{"formula": "Ge3Se5F2", "sg": "P-1", "xc": "r2SCAN+rVV10", "shear modulus of elasticity [GPa]": 9, "Young's modulus [GPa]": 23}
{"formula": "Ca2BiAt", "sg": "P63/mmc, No. 194", "xc": "HSE06", "calculated energy band gap [eV]": 1.24}
{"formula": "Sc4GeS3", "sg": "Pnnm", "xc": "r2SCAN", "cell volume per atom [A^3/atom]": 18.8}
{"formula": "nickel metavanadate", "sg": "C2/m, No. 12", "xc": "r2SCAN", "cell volume per atom [A^3/atom]": 12.4, "lab value": "NiV2O6 (P-1): volume 10.88 Å³/atom (diffraction)"}
{"formula": "KLiSc2Te4", "sg": "Cmcm, No. 63", "xc": "HSE06", "calculated energy band gap [eV]": 1.31}
{"formula": "ZnSF2", "sg": "R3", "xc": "r2SCAN", "cell volume per atom [A^3/atom]": 21.0}
{"formula": "Ta4VSi3", "sg": "I4/mcm, No. 140", "xc": "r2SCAN", "cell volume per atom [A^3/atom]": 15.1}
{"formula": "Sr2BiGaS5", "sg": "Pnma", "xc": "r2SCAN+rVV10", "net magnetization [Bohr magnetons per atom]": 0.00}
{"formula": "RbHg4In2Ga3Se6S6", "sg": "P1, No. 1", "xc": "r2SCAN", "ΔHf [eV atom⁻¹]": -0.65}
{"formula": "ThCr2Si2-type LaCo2Si2", "xc": "r2SCAN", "mean formation energy of a set of vacancies [eV]": 2.28}
{"formula": "Ca12Al14O33", "sg": "I-4", "case": "(211) surface", "xc": "r2SCAN", "E_surf [J m-2]": 1.16}
{"formula": "silica", "sg": "R-3m, No. 166", "xc": "HSE06", "calculated energy band gap [eV]": 7.11, "lab value": "SiO2 (phase not stated): band gap 9.0 eV (indirect)"}
{"formula": "PrRuGe2", "sg": "Cmcm, No. 63", "case": "(1 3 1) surface plane", "xc": "r2SCAN", "work function [eV]": 4.05}
{"formula": "BaPrAlO4", "sg": "P212121", "xc": "r2SCAN", "remark": "4f moments left out", "net magnetization [Bohr magnetons per atom]": 0.00}
{"formula": "SrGa2P2", "sg": "R-3m, No. 166", "xc": "r2SCAN+rVV10", "shear modulus of elasticity [GPa]": 50, "Young's modulus [GPa]": 121}
{"formula": "Rb6NaLa3Th2O12", "sg": "Pnnm, No. 58", "xc": "r2SCAN", "density ρ [g/cm^3]": 5.73, "energy above the convex hull of competing phases [meV per atom]": 12, "cohesive energy per atom [eV atom⁻¹]": 5.42}